{"formula": "stillwellite-type LaSiBO5", "sg": "#144", "xc": "DFT-r2SCAN", "calculated bandgap energy [eV]": 5.19}
{"formula": "LaF3 (lanthanum(III) fluoride)", "sg": "#194", "measured": "LaF3 (P-3c1): band gap 9.7 eV", "xc": "DD-RSH-CAM with spin-orbit coupling", "calculated bandgap energy [eV]": 12.60}
{"formula": "CoZr4N2", "sg": "#63", "xc": "DFT-r2SCAN", "net spin moment [μB per atom]": 0.00}
{"formula": "Y4Se3", "sg": "#65", "xc": "DFT-r2SCAN", "E_f [eV/atom]": -1.70}
{"formula": "Tm2Sn2O7", "sg": "Fd-3m", "case": "(110) surface", "xc": "DFT-r2SCAN", "γ_surf [J/m²]": 2.06}
{"formula": "VBa2O4", "sg": "#14", "xc": "DFT-r2SCAN", "incompressibility [GPa]": 69}
{"formula": "Ga2BaO3S (110) surface", "sg": "#44", "xc": "DFT-r2SCAN", "γ_surf [J/m²]": 0.97}
{"formula": "CuGaTeSe", "sg": "I212121", "case": "temperature: 300", "xc": "DFT-r2SCAN", "lattice thermal conductivity κL in the c direction at 300 K from the phonon BTE with the r2SCAN functional [W/mK]": 7.00}
{"formula": "monoclinic Cu2SiS3 (110) surface", "xc": "r²SCAN+rVV10", "γ_surf [J/m²]": 0.59}
{"formula": "CaGeN", "sg": "P-3m1", "case": "temperature: 300, grain: 20", "xc": "DFT-r2SCAN", "r2SCAN BTE 4ph share of heat-carrying phonon scattering at T = 300 K [%]": 4.6, "r2SCAN BTE mean free path Λ50 at 50% thermal conductivity accumulation at 300 K [nm]": 54.1}
{"formula": "TmPd2Si", "sg": "Pnma", "case": "(110) surface", "xc": "DFT-r2SCAN", "work function [eV]": 4.19}
{"formula": "Mg2LaP2", "sg": "#164", "xc": "DFT-r2SCAN", "mass per unit volume [g/cm^3]": 3.72, "E_compound − E_competing phases [meV/atom]": -13, "atomisation energy per atom [eV/atom]": 3.99, "density of states at the Fermi energy [per eV per atom]": 0.32}
{"formula": "MnBiCsCl6", "sg": "#149", "xc": "r²SCAN+U+rVV10", "remark": "the magnetic order is undecided", "net spin moment [μB per atom]": 0.56}
{"formula": "ZnNi6Y12 (111) surface", "sg": "#204", "xc": "DFT-r2SCAN", "γ_surf [J/m²]": 1.13}
{"formula": "zinc-blende ZnTe", "measured": "thermal conductivity 18 W/(m K) (300 K)", "xc": "Boltzmann equation in r²SCAN", "highest-to-lowest directional ratio of lattice thermal conductivity κl at 300 K obtained by solving the BTE with r2SCAN force constants": 1.00, "lowest principal lattice thermal conductivity at 300 K from the phonon Boltzmann equation with r2SCAN force constants [W/mK]": 18.97, "mean relative phonon linewidth at 300 K (r2SCAN) [%]": 1.0, "average κL at 300 K (BTE, r2SCAN) [W/mK]": 18.97}
{"formula": "ScAgS2", "sg": "#160", "xc": "strained cells' levels (r²SCAN, without spin-orbit coupling)", "electron deformation potential [eV]": 2.2}